DFT-r2SCAN run on tetragonal AuCuHgSiS4 [I-4] finished: volume = 20 Å³/atom
r2SCAN+rVV10 run on orthorhombic MoIr2 [Cmcm] finished: density of states within about 0.2 eV of the Fermi level = 0.625 states/eV per atom
DFT-r2SCAN run on tetragonal W2Pt [I4/mcm], in the W2Co lattice finished: density of states within about 0.2 eV of the Fermi level = 0.546 states/eV per atom
DFT-r2SCAN run on monoclinic Zn8AgAu [P2/m], in the Ni8AgAu lattice (remark: without LO-TO splitting) finished: highest zone-center phonon = 314 cm-1
DFT-PBEsol run on monoclinic Cu3In2AlO6 [C2/m] finished: shear modulus (Hill average) = 49.78 GPa, Young's modulus (Hill average) = 134.3 GPa, Poisson's ratio (Hill average) = 0.350, longitudinal speed of sound in a polycrystal = 5.936 km/s, transverse speed of sound in a polycrystal = 2.855 km/s
HISS+SOC run on monoclinic MgSc2HfN4 [P2/m], under uniaxial strain of +3% in the [100] direction finished: computed band gap = 1.2 eV
DFT-r2SCAN run on monoclinic SrSn2Br5Cl [Cm] finished: density = 4.094 g/cm³, mean distance to the nearest neighbour = 2.909 Å, lattice constant a = 18.09 Å, lattice constant b = 4.477 Å, lattice constant c = 7.621 Å, β of the conventional cell = 92.14 °
DFT-r2SCAN run on cubic cesium cadmium trichloride [Pm-3m] finished: formation energy = -1.8 eV/atom [measured: CsCdCl3 (6-layer polytype, P63/mmc): formation enthalpy -873 kJ/mol (powder, 298.1 K, solution calorimetry)]
DFT-r2SCAN run on hexagonal Nb2SiC [P63/mmc] finished: volume = 14 Å³/atom
PET-MAD-S 1.6 (machine-learned potential) run on monoclinic Cd3HgZn2Te6 [Cm], biaxially strained by +1% in the (100) plane finished: energy relative to the unstrained cell = 0.907 meV/atom, mean in-plane stress, positive in tension = 0.431 GPa
B1WC run on tetragonal RbNaMg2Sb2 [P4mm], in the RbNaMg2As2 lattice finished: computed band gap = 1.6 eV
vdW-DF-C09 run on NaAg4Br5 [I4/mmm], +1.6% biaxial strain in the (001) plane finished: volume = 24 Å³/atom
PET-MAD-S 1.6 (machine-learned potential) run on tetragonal CaMgSF2 [P4mm] finished: formation energy = -3.2 eV/atom
DFT-r2SCAN run on hexagonal CdTa3B8 [P6/mmm] finished: formation energy = -0.4 eV/atom
optB86b-vdW run on orthorhombic Be2PN3 [Cmc21], under uniaxial strain of +1.5% in the [001] direction finished: computed band gap = 4.9 eV
DFT-PBEsol run on Ba2CrNbSO5 [I4mm] (remark: not the ground state) finished: lowest optical phonon at the zone centre (negative if imaginary) = 42.52 cm⁻¹